PBE gives SiGe [Imm2, no. 44] (ε_biax = +2% in the (001) plane) an atomic volume of 22.8 Å3/atom.

non-SCC DFTB (tight binding) predicts that silica [Fddd, no. 70] (ε_biax = -0.5% in the (001) plane) has an atomic volume of 13.0 Å3/atom. In the lab, unstrained SiO2 (P3121) shows a volume of 12.56 Å³/atom (diffraction).

PBEsol predicts that α-Ta5Si3 [I4/mcm] (-1% biaxial strain in the (110) plane) has an atomic volume of 15.5 Å3/atom. Experiment gives unstrained Ta5Si3 (I4/mcm) a volume of 15.44 Å³/atom (diffraction).

PBEsol gives LiLaTi2O6 [I-42m] (at 6 GPa) an atomic volume of 10.8 Å3/atom.

PBE+U predicts that MgFeGeO4 [Pnma] has an atomic volume of 11.7 Å3/atom.

PBE predicts that Na2InCrO4 [C2/m, no. 12] (ε_biax = +1.5% in the (001) plane) has an atomic volume of 12.0 Å3/atom.

MACE-MPA-0 (machine-learned potential) predicts that W5Mo2 [C2/m] (-2.4% biaxial strain in the (010) plane) has an atomic volume of 15.5 Å3/atom.

LDA predicts that antifluorite potassium oxide (-0.8% [111] uniaxial strain) has an atomic volume of 19.7 Å3/atom. In experiments on unstrained K2O (Fm-3m), the volume is 22.22 Å³/atom (diffraction).

r2SCAN gives CoPd3GeSi3 [Pm, no. 6] an atomic volume of 14.3 Å3/atom.

r2SCAN predicts that Sn2GeSi [P-4m2] has an atomic volume of 27.9 Å3/atom.

LDA predicts that Si2GeSn [P-4m2, no. 115] (ε_biax = +1% in the (001) plane) has an atomic volume of 23.8 Å3/atom.

PBE+D3(BJ) predicts that W3NbSSe7 [P3m1, no. 156] has an atomic volume of 19.8 Å3/atom.